Calculated properties

PBEsol run on NaPb5 in P-421m, #113, constrained to the NaSn5 lattice finished: D(E) averaged from about 0.4 eV below to about 0.4 eV above EF = 0.469 states/eV per atom
r2SCAN+rVV10 run on PtNi7Si8 in Cm finished: D(E) averaged from about 0.4 eV below to about 0.4 eV above EF = 0.270 states/eV per atom
PBEsol run on Fe2CoCu in Cmcm, #63 finished: D(E) averaged from about 0.4 eV below to about 0.4 eV above EF = 0.811 states/eV per atom, spin polarization ratio near the Fermi energy = -34.58 %, largest atomic spin magnetic moment = 2.525 Bohr magnetons, relative energy E_rel (reference: Pmmm ordering) = -12.89 meV/atom
PBE+D3(BJ) run on WTi2ReS8 in P3m1, #156 (remark: doubtful) finished: D(E) averaged from about 0.4 eV below to about 0.4 eV above EF = 0.335 states/eV per atom, spin polarization ratio near the Fermi energy = 12.51 %
rev-vdW-DF2 run on V4AlC3 MAX phase in P63/mmc, #194 finished: D(E) averaged from about 0.4 eV below to about 0.4 eV above EF = 0.419 states/eV per atom
PBE run on PtNi7Ge7Si in Cm, #8, +1.6% (001) biaxial strain finished: D(E) averaged from about 0.4 eV below to about 0.4 eV above EF = 0.328 states/eV per atom
LDA run on Ag2InGaTe4 in Ama2 finished: D(E) averaged from about 0.4 eV below to about 0.4 eV above EF = 0.169 states/eV per atom, relative energy E_rel (reference: I-4 ordering) = 46.48 meV/atom
r2SCAN run on Mo5Al3 in I4/mcm, #140 finished: D(E) averaged from about 0.4 eV below to about 0.4 eV above EF = 0.557 states/eV per atom
r2SCAN run on ZrTi3Mo4Si8 in C2, -2.25% uniaxial strain along [100], other dimensions held finished: D(E) averaged from about 0.4 eV below to about 0.4 eV above EF = 0.531 states/eV per atom
PBEsol run on VTaGe4 in Pmc21, #26 finished: D(E) averaged from about 0.4 eV below to about 0.4 eV above EF = 0.567 states/eV per atom
PBE run on HfZr2N3 in P-6m2 finished: D(E) averaged from about 0.4 eV below to about 0.4 eV above EF = 0.254 states/eV per atom
PBEsol run on TiNb7N8 in Cmmm, #65 finished: D(E) averaged from about 0.4 eV below to about 0.4 eV above EF = 0.449 states/eV per atom
PBEsol run on rhombohedral bismuth in R-3m, #166 (remark: doubtful) finished: D(E) averaged from about 0.4 eV below to about 0.4 eV above EF = 0.171 states/eV per atom
PW91 run on Si2CGe in Cm, #8 finished: D(E) averaged from about 0.4 eV below to about 0.4 eV above EF = 0.178 states/eV per atom
PBEsol run on FeMo2 in P-3m1, #164, P-3m1 ordering, 67% unlike pairs finished: D(E) averaged from about 0.4 eV below to about 0.4 eV above EF = 0.953 states/eV per atom, spin polarization ratio near the Fermi energy = 23.71 %, largest atomic spin magnetic moment = 1.912 Bohr magnetons
vdW-DF2 run on filled skutterudite LaFe4P12 (remark: doubtful) finished: D(E) averaged from about 0.4 eV below to about 0.4 eV above EF = 0.294 states/eV per atom
PBEsol run on L10 iron palladium, ferromagnetic (100) planes stacked antiferromagnetically finished: D(E) averaged from about 0.4 eV below to about 0.4 eV above EF = 1.133 states/eV per atom, largest atomic spin magnetic moment = 2.883 Bohr magnetons, E − EFM (reference started ferromagnetic) = 96.78 meV per Fe atom [measured: FePd (P4/mmm): ordered moment = 3.01 μB (for Fe, extrapolated from room temperature to 0 K, by neutron diffraction)]
rVV10 run on HfSTe in P3m1, #156 finished: D(E) averaged from about 0.4 eV below to about 0.4 eV above EF = 0.231 states/eV per atom
PBEsol run on Ti3Ta5C4 in P3m1, #156, -3% (0001) biaxial strain finished: D(E) averaged from about 0.4 eV below to about 0.4 eV above EF = 0.609 states/eV per atom
optB88-vdW run on Pd5Hg in P3m1, +1% biaxial strain in the (11-20) plane (remark: doubtful) finished: D(E) averaged from about 0.4 eV below to about 0.4 eV above EF = 1.219 states/eV per atom
PBE run on PbSi3C2Ge2 in Pm, #6 finished: D(E) averaged from about 0.4 eV below to about 0.4 eV above EF = 0.204 states/eV per atom
PBE run on TiMo2NbO8 in C2/m, #12 (remark: not the ground state) finished: D(E) averaged from about 0.4 eV below to about 0.4 eV above EF = 0.543 states/eV per atom, spin polarization ratio near the Fermi energy = 20.20 %, largest atomic spin magnetic moment = 0.625 Bohr magnetons
PW91 run on RhCo in P3m1, #156, P3m1 ordering, 12% unlike pairs finished: D(E) averaged from about 0.4 eV below to about 0.4 eV above EF = 1.272 states/eV per atom, spin polarization ratio near the Fermi energy = -21.64 %, largest atomic spin magnetic moment = 1.731 Bohr magnetons
vdW-DF-C09 run on Sr4SbNbS8 in C2/m, #12 (remark: doubtful: the average over energy may be far from the value at the Fermi level itself, and can even change the other way) finished: D(E) averaged from about 0.4 eV below to about 0.4 eV above EF = 0.193 states/eV per atom
PBE run on Hf2Zr3NbN6 in P3m1, #156 finished: D(E) averaged from about 0.4 eV below to about 0.4 eV above EF = 0.293 states/eV per atom
RPBE run on Ni (nickel) in Fm-3m, #225, without spin polarization (remark: doubtful) finished: D(E) averaged from about 0.4 eV below to about 0.4 eV above EF = 2.221 states/eV per atom
LDA run on In2Ga4NSb5 in P3m1, #156 finished: D(E) averaged from about 0.4 eV below to about 0.4 eV above EF = 0.203 states/eV per atom
LDA run on TaNb3Se8 in P2/m, #10, uniaxial [100] strain of -1.5% finished: D(E) averaged from about 0.4 eV below to about 0.4 eV above EF = 0.641 states/eV per atom
r2SCAN run on TaWMoP3 in P-6m2, #187, P-6m2 ordering, 14% unlike pairs finished: D(E) averaged from about 0.4 eV below to about 0.4 eV above EF = 0.401 states/eV per atom, relative energy E_rel (reference: P3m1 ordering) = -1.032 meV/atom
WC run on CaMn2Pb2 in I4/mmm, #139, FM finished: D(E) averaged from about 0.4 eV below to about 0.4 eV above EF = 0.718 states/eV per atom, spin polarization ratio near the Fermi energy = -32.54 %, largest atomic spin magnetic moment = 3.825 Bohr magnetons
PBE run on HfW3Mo2N6 in C2/m, at 6 GPa finished: D(E) averaged from about 0.4 eV below to about 0.4 eV above EF = 0.370 states/eV per atom
PBEsol run on Pt8Ge3Si5 in Pm, +0.5% biaxial strain in the (001) plane finished: D(E) averaged from about 0.4 eV below to about 0.4 eV above EF = 0.253 states/eV per atom, strain energy Es = 0.620 meV/atom, average in-plane normal stress (+ tensile, − compressive) = 1.266 GPa